crystal & space group & system & method & remark & result & experiment \\
\hline
CeOTe & #156 & +1.6% biaxial strain in the (11-20) plane & PBE & - & V/N 26.0 Å3/atom & - \\
GaAs & F-43m & on the lattice of GaP & MACE-MPA-0+D3(BJ) (machine-learned potential) & - & bulk modulus 118 GPa & unstrained GaAs (cubic, F-43m): bulk modulus 75 GPa \\
Sn$_{4}$S$_{7}$Se & #8 & -1.5% biaxial strain in the (100) plane & PBE+D3(BJ) & doubtful & m$_{e}$* 0.37 m0 & - \\
Cs2AgPBr6 & P4/mmm & - & WC & doubtful: it includes the strain energy of another functional's geometry & E$_{form}$ -1.16 eV per atom & - \\
ZrHfS$_{4}$ & #59 & - & r2SCAN & - & E$_{form}$ -1.56 eV per atom & - \\
α-Si$_{3}$N$_{4}$ & - & at 1.5 GPa & HSE06@PBE & - & computed energy band gap 6.10 eV & Si3N4 (P31c) at ambient pressure: optical gap 5.6 eV (powder, diffuse reflectance edge) \\
Zn$_{2}$HgCd$_{3}$Se$_{6}$ & #156 & - & Stillinger-Weber (force field) & without LO-TO splitting & highest-frequency Γ mode without LO–TO splitting 314 cm^-1 & - \\
VTaO$_{5}$ & #6 & at 6 GPa & LDA & - & cell length a 3.671 angstrom; lattice constant b 3.536 angstrom; lattice parameter c 6.032 angstrom; density 6.625 g/cm^3; mean NN distance 1.813 angstrom; minimum first-shell coordination distance d$_{min}$ of O 1.680 angstrom & - \\
CaCH2O3Cl & C2/m & -1% biaxial strain in the (001) plane & PBEsol & doubtful & harmonic average of the effective mass of holes over crystal directions 2.658 m0 & - \\
In$_{3}$Se$_{2}$S & - & isolated sheet, +1.5% biaxial strain in its plane & HSE06@PBE & doubtful & E$_{vac}$ − E$_{CBM}$ 4.46 eV & - \\
Ni$_{3}$Pd$_{5}$ & #35 & - & PBE & - & net magnetization 0.50 μ_B/atom & - \\
Li2CdZnP2 & R3m & -2% biaxial strain in the (0001) plane & WC & - & computed minimum direct band gap 0.967 eV & - \\